Calculated properties

In the lab, RbAu (Pm-3m) shows a volume of 34.64 Å³/atom (diffraction). Within r²SCAN+rVV10, cubic RbAu (rubidium auride) (#221) is found to have an average volume per atom of 32.7 Å^3/atom.

tetragonal CsMn$_{2}$SbS (#107) was studied in r²SCAN, where its net magnetization equals 0.00 Bohr magnetons per atom.

Within r²SCAN, orthorhombic YZr$_{4}$Pb$_{3}$Se (#63) is found to have a K$_{0}$ of 100 GPa.

Within r²SCAN, NiIr3AlSi3 (P21) (no spin) is found to have an E$_{f}$ of -0.67 eV/atom.

Ni3Be (Pm-3m) was studied in r²SCAN, where its average volume per atom equals 9.8 Å^3/atom.

SrCaSiO4 (Pnma) was studied in r²SCAN, where its computed direct band gap equals 5.22 eV.

Within r²SCAN, cesium tin(IV) iodide double perovskite is found to have a net magnetization of 0.00 Bohr magnetons per atom.

tetragonal Be$_{2}$SiC$_{2}$ (#137) was studied in r²SCAN, where its density equals 2.84 g/cc and its cohesive energy E$_{c}$ equals 5.61 eV/atom.